Calculated properties

compound; space group; case; method; remark; calculated min. direct gap [eV]; experiment
ordered In₀.₂₅Al₀.₅Ga₀.₂₅P₀.₂₅As₀.₇₅; #6; +1% biaxial strain parallel to (001); DFT-PBE; -; 0.759; -
tetragonal GeO₂; -; -; GW (G₀W₀@PBE); -; 3.630; band gap = 4.68 eV (rutile)
CdPb₅Te₆; #12; ε_[100] = -2%, uniaxial; HSE06@PBE; -; 1.136; -
InLiSe₂; #115; -; B3PW91; -; 2.430; InLiSe2 (Pna21): band gap = 2.85 eV
BiBa₂SbO₆; #148; -1.6% biaxial strain parallel to (10-10); SCAN; -; 3.102; -
In₃P₂As; #8; Cm site ordering, fraction of unlike pairs = 50%; DFT-r2SCAN; -; 0.745; -
InGaAlSb3; P3m1; -; DFT-HSE06; -; 0.174; -
Ga2Al3N5; R3m; +3% shear strain between [11-20] and [1-100]; DFT-PBEsol; -; 2.709; Ga2Al3N5 (alloy, P63mc): band gap = 5.0 eV (film, 10 K, band-edge photoluminescence peak)
ordered Rb₃In₀.₅Al₀.₅O₃; #8; -; DFT-PBE; -; 1.921; -
La₄PO₄Cl; #12; -; DFT-PBE; -; 0.988; -
AlInO₃; #12; -; HSE06@PBE; -; 3.992; -
Ga₂InYO₆; #146; -; DFT-HSE06; -; 4.338; -
HfAl₂SrO₆; #44; +3% biaxial strain parallel to (100); DFT-PBE; -; 4.145; -
PbZrBa₂O₆; #225; +2% biaxial strain parallel to (111); DFT-PBEsol; -; 2.112; -
4H-SiC; -; initially P63mc; DFT-PBEsol; -; 3.244; SiC (3C, F-43m): smallest direct gap = 5.8 eV (X5v-X1c critical point transition, assigned with band calculation, reflectivity)
Bi₂SeTe₂; -; nanosheet, uniaxial strain of -1% in the sheet plane, transverse to the shortest primitive vector; HSE06@PBE; -; 1.756; -
Zn₃SSe₂; #44; -; SCAN; -; 2.044; -
ordered In₀.₅GaAl₀.₅O₃; #146; -4.5% biaxial strain parallel to (0001); DFT-PBEsol; -; 3.059; -
wurtzite CdTe; P63mc; -; GW (G₀W₀@PBE); -; 1.199; CdTe (P63mc): band gap = 1.47 eV (film, UV-Vis absorption)
InI; #216; -; PBE0; -; 3.526; -
tetragonal PbTiO3; P4mm; +1.5% uniaxial strain along [110]; rVV10; -; 2.866; -
TaSbO₅; #6; at 12 gigapascals; GW (G₀W₀@PBEsol); -; 5.343; -
Zr₂HfO₆; #71; -; DFT (LDA); -; 3.471; -
CdZnMg₄O₆; #6; +1% biaxial strain parallel to (001); PBE0; -; 4.816; -
ordered W₀.₅Mo₀.₅Te₂; -; nanosheet; DFT-PBEsol; -; 1.178; -
rock-salt BaS; #225; -; GW (G₀W₀@PBE); -; 3.645; smallest direct gap = 3.94 eV (NaCl structure, 2 K, at X)
ZrGe₂SiO₈; #65; +1.6% biaxial strain parallel to (001); DFT-PBE; -; 1.885; -
ordered Sn₀.₅Si₀.₅O₂; #3; +0.8% biaxial strain parallel to (100); DFT-HSE06; -; 4.004; -
ordered Sc₀.₅In₀.₂₅Al₀.₂₅N; #8; -; RPBE; -; 1.637; -
InAl5N6; P31m; -; HSE06@PBE; -; 4.175; -
GeBi₂Sb₂Se₇; #156; -; DFT (LDA); doubtful: the gap is so narrow that the bands may be crossed or inverted; 0.032; -
Ga₅AlN₆; #187; -; PBE+D3(BJ); -; 1.720; -